YPb2BiO6 in C2/m, on the lattice of YPb2SbO6 / r2SCAN (remark: without LO-TO splitting) / highest optical phonon frequency at Γ: 720 cm-1
rutile VO₂ in P4₂/mnm, tetragonal, uniaxial strain ∥ [110]: +2% / PET-OMat-S (machine-learned potential) / mean atomic volume: 10 Å³ per atom; vs measured: unstrained VO2 (P42/mnm): volume = 9.77 Å³/atom (diffraction)
ZrTi2Te6 in P-31m / r²SCAN+rVV10 / DOS near EF (about ±0.2 eV): 0.396 states/eV per atom / G_VRH: 20.05 GPa / VRH Young's modulus: 49.19 GPa / C11: 78.30 GPa / C12: 19.16 GPa / C13: 14.12 GPa
CsRbH2I4 in I422 / HSE06 / C33: 10.27 GPa / C44: 3.21 GPa / Voigt-Reuss-Hill Poisson ratio ν_VRH: 0.288 / longitudinal acoustic velocity (polycrystalline average): 1.889 km/s / transverse elastic wave velocity in the polycrystal: 1.030 km/s / elastic-constant Debye temperature TD: 98.43 K
In₃YSb₂S₆ in Cm, monoclinic / MACE-MPA-0 (machine-learned potential) / mean atomic volume: 26 Å³ per atom
Pb₃CdTe₄ in C2/m, monoclinic / GFN1-xTB (tight binding) / G_VRH: 27.18 GPa / VRH Young's modulus: 72.53 GPa / Voigt-Reuss-Hill Poisson ratio ν_VRH: 0.335 / longitudinal acoustic velocity (polycrystalline average): 3.554 km/s / transverse elastic wave velocity in the polycrystal: 1.772 km/s / elastic-constant Debye temperature TD: 190.8 K
CsCl-type CoSi in Pm-3m, -2.25% biaxial strain in the (001) plane / PBEsol (remark: without LO-TO splitting) / highest optical phonon frequency at Γ: 291 cm-1; vs measured: unstrained CoSi (B20 cubic, P213): highest zone-centre phonon = 423.4 cm⁻¹ (single crystal, 40 K, inelastic neutron scattering)
CdHg₅Te₆ in P3m1, trigonal, uniaxial strain ∥ [0001]: -0.8% / CHGNet 0.3.0 (machine-learned potential) / mean atomic volume: 37 Å³ per atom
AlB3N4 in Cm, -0.8% uniaxial strain along [100] / r²SCAN+rVV10 / strain energy per atom: 0.458 meV/atom / σ (uniaxial, tension positive): -1.738 GPa
RuIrGeSi in Cmmm / PBEsol / mean atomic volume: 13 Å³ per atom
KInC₂O₆ in R-3, rhombohedral, +1.6% (0001) biaxial strain / r²SCAN+D3(BJ)-ATM / total (electronic + ionic) dielectric constant: 7
ordered Cs₀.₅K₀.₅RbTe in P-3m1, trigonal / PBEsol / CBM effective mass: 0.22 m_e
Ni2B in P63/mmc / PBEsol (remark: without LO-TO splitting) / highest optical phonon frequency at Γ: 682 cm-1
ordered Cs₀.₅Rb₀.₅Mg₀.₇₅Cd₀.₂₅P in Fmm2, orthorhombic / PBEsol / hole effective mass (harmonic mean over directions): 0.679 m_e / G_VRH: 17.33 GPa / VRH Young's modulus: 41.77 GPa / largest normal-mode wavenumber at the simulation cell's Brillouin-zone center: 318.0 cm-1 / E_mix (ref. CsRbMg₂P₂ and CsRbCd₂P₂, both P4mm): -5.241 meV/atom / Voigt-Reuss-Hill Poisson ratio ν_VRH: 0.205
Ti₂WAl₃ in R-3m, rhombohedral / r²SCAN+SOC / enthalpy of formation: -0.3 eV/atom
tellurobismuthite (Bi₂Te₃), uniaxial strain ∥ [1-100]: -3.6% / r²SCAN+D3(BJ) / strain energy per atom: 7.319 meV/atom / σ (uniaxial, tension positive): -1.821 GPa
SnMoGe2 in Pmc21, on the lattice of SnPbGe2 / PBEsol (remark: without LO-TO splitting) / highest optical phonon frequency at Γ: 266 cm-1
Ta₅Ru in P4/mmm, tetragonal / LDA / calculated band gap Eg: 0.0 eV
BeMg2Zn2Te5 in R3m, +2.4% uniaxial strain along [1-100], other dimensions held / PBEsol / avg. NN distance rNN: 2.624 Å / shortest Te–X distance (X in the first shell): 2.430 Å / largest Te–ligand distance in the first coordination shell: 2.800 Å
MoP in P6₃/mmc, hexagonal / HISS / mean atomic volume: 14 Å³ per atom; vs measured: MoP (P-6m2): volume = 14.35 Å³/atom (diffraction)
FeAuF₆ in R-3, rhombohedral / r²SCAN+rVV10 (remark: doubtful) / hole effective mass (harmonic mean over directions): 1.511 m_e
AgGeP₂ in I-42d, tetragonal / PBEsol (remark: without LO-TO splitting) / highest optical phonon frequency at Γ: 354 cm-1
ordered LiCaBr₁.₅Cl₁.₅ in P1, triclinic / r2SCAN / ρ_calc: 2.810 g/cm3 / avg. NN distance rNN: 2.553 Å / unit-cell edge length a: 6.821 Å / lattice constant b: 6.907 Å / unit-cell parameter c: 7.389 Å / average bond length from Cl to its 4 closest atoms: 2.751 Å
Ti₃Ru₄Ir in R-3m, rhombohedral / PBEsol / mean atomic volume: 14 Å³ per atom
LaPbSbO₆ in P312, trigonal / PBEsol / mean long-wavelength refractive index: 2.125 / signed birefringence (nε − nω): -0.161
ordered Ba₀.₅Sr₀.₅Mo₀.₅W₀.₅O₄ in I-4m2, tetragonal / HSE06+BSE / Eb (lowest direct exciton): 2.248 eV / optical gap (lowest bright exciton): 3.650 eV / n at 589 nm including e–h interaction: 1.848
H₅NBr₂ in Imm2, orthorhombic, pressurized to 6 GPa / HSE06+D3 (remark: without LO-TO splitting) / highest optical phonon frequency at Γ: 3294 cm-1
CoGe₂ in Pnnm, orthorhombic / r2SCAN / enthalpy of formation: 0.1 eV/atom
NbAu in Pmma, orthorhombic / LDA / DOS near EF (about ±0.2 eV): 0.709 states/eV per atom / avg. Fermi velocity vF: 4.590 10⁵ m/s
Li₃H₃ICl₂Br₃ in Cm, monoclinic / LDA (remark: doubtful) / hole effective mass (harmonic mean over directions): 0.461 m_e
ScTaO₄ in P2₁/c, monoclinic / r2SCAN / hole effective mass (harmonic mean over directions): 2.523 m_e
Ti₂GeO₆ in P-31m, trigonal / MACE-MPA-0 (machine-learned potential) (remark: without LO-TO splitting) / highest optical phonon frequency at Γ: 700 cm-1